Th$_2$HfTaON$_5$ (Pc)
functional: r2SCAN
atomic volume: 13.5 Å3/atom

Rb$_5$CoSe$_4$ (Cmc2$_1$)
functional: r2SCAN+rVV10
atomic volume: 37.8 Å3/atom

CaPb$_2$WO$_6$ (P2$_1$/c)
functional: r2SCAN+rVV10
atomic volume: 14.0 Å3/atom

CoAlGeO$_5$ (P$\bar{1}$)
functional: r2SCAN
atomic volume: 9.0 Å3/atom

Ti$_7$SnO$_{16}$ (P2$_1$/m)
functional: r2SCAN
atomic volume: 11.7 Å3/atom

PdCdSb (F$\bar{4}$3m)
functional: r2SCAN
atomic volume: 21.9 Å3/atom

actinium(III) chloride (P6$_3$/m)
functional: r2SCAN+rVV10
atomic volume: 28.6 Å3/atom
measured: volume = 28.74 Å³/atom (diffraction)

CuTi5TaO13 (Cm)
functional: HSE06
atomic volume: 13.2 Å3/atom